According to r²SCAN, Ru3NbTi2 (space group P4/mmm, #123) has a ΔHf of -0.66 eV atom⁻¹.

At the r²SCAN level, NiMn2Ba2F10 (space group C2/m, #12) shows a largest local spin magnetic moment μ_spin of 4.610 Bohr magnetons.

At the revPBE level, Tl3CdNa4 (space group P-4m2, #115) (-1% biaxial strain in the (100) plane) shows an electronic density of states near the Fermi level (within about 0.2 eV) of 0.296 states/eV per atom, a strain energy of 0.693 meV atom⁻¹ and a mean biaxial stress (tension positive) of -0.401 GPa.

At the PBE+U level, NiLi4F7 (space group Pmn21, #31) shows a volume per atom of 12.0 A^3/atom.

According to PBEsol, Nb2TiCN2 (space group Imm2, #44) (+1.5% uniaxial strain along [001]) has a calculated band gap Eg of 0.00 eV.

According to PBE, Sc3BAlN5 (space group Cm, #8) (remark: doubtful: it includes the strain energy of another functional's geometry) has a ΔHf of -1.32 eV atom⁻¹.

At the PBE level, Co3Ir (space group Pmm2) (+1% biaxial strain in the (001) plane) shows a total magnetic moment per atom of 1.31 μB per atom.

At the MACE-MPA-0 (machine-learned potential) level, hP12-tungsten diboride shows a volume per atom of 9.3 A^3/atom. Measurements on it find a volume of 8.91 Å³/atom (diffraction).

At the PBEsol+D3 level, BiCd2Cl (space group R-3m, #166) (remark: doubtful: it includes the strain energy of another functional's geometry) shows a ΔHf of -0.18 eV atom⁻¹.

At the LDA level, Cd2MgS3 (space group Pmn21, #31) shows a ΔHf of -0.99 eV atom⁻¹.

At the PBE level, ordered CdSn0.5Ge0.5O3 (space group R3, #146) (+1% biaxial strain in the (0001) plane) shows a volume per atom of 12.0 A^3/atom.

At the PBE level, TiNbGe2 (space group Cmmm, #65) shows a calculated band gap Eg of 0.00 eV.

According to PBEsol, ordered In0.5Sc0.5N (space group P-4m2, #115) (-0.5% biaxial strain in the (001) plane) has a volume per atom of 14.8 A^3/atom.

According to LDA, H2TaVS6 (space group R3, #146) has a volume per atom of 14.6 A^3/atom.

According to PBE, Ti3CN2 (space group P-3m1, #164) (+1.5% biaxial strain in the (0001) plane) (remark: without LO-TO splitting) has a top zone-centre optical mode of 624 cm-1.

According to MACE-MPA-0+D3(BJ) (machine-learned potential), ordered MgSn0.5Si0.5O3 (space group R3, #146) (+3.6% uniaxial strain along [0001], other dimensions held) has a strain energy of 10.36 meV atom⁻¹ and a uniaxial normal stress (compression negative) of 8.656 GPa.